Crystal & Symmetry & Theory & Volume [Å³ per atom] & experiment \\
\hline
C7H8BiBr3Te & P21/c & r²SCAN+rVV10 & 16 & - \\
Au1 Pd6 Sb1 & P4/mmm & DFT-r2SCAN & 16 & - \\
Cu1 Ir2 Sc3 & P4/mmm & DFT-r2SCAN & 17 & - \\
K2TiSi6O15 & P21 & DFT-r2SCAN & 14 & volume 13.58 Å³/atom (293 K, diffraction) \\
Au1 Cu1 Sn2 Y2 & Pm & DFT-r2SCAN & 24 & - \\
Cl6 Li1 Rb2 Yb1 & Fm-3m & r²SCAN+rVV10 & 26 & - \\
ammonium tetrafluoroaluminate & P42/mbc & r²SCAN+rVV10 & 8 & volume 8.12 Å³/atom (diffraction) \\
Al7 Y3 Zn4 & C2/m & DFT-r2SCAN & 18 & - \\
Ti2Mn2RhIrGa2 & P-4m2 & DFT-r2SCAN & 14 & - \\
La1 Mn1 N2 & Pmmn & DFT-r2SCAN & 13 & - \\
Pd2 Pt3 W1 & Cmmm & DFT-r2SCAN & 15 & - \\
C15H10Br2O & P-1 & r²SCAN+rVV10 & 11 & - \\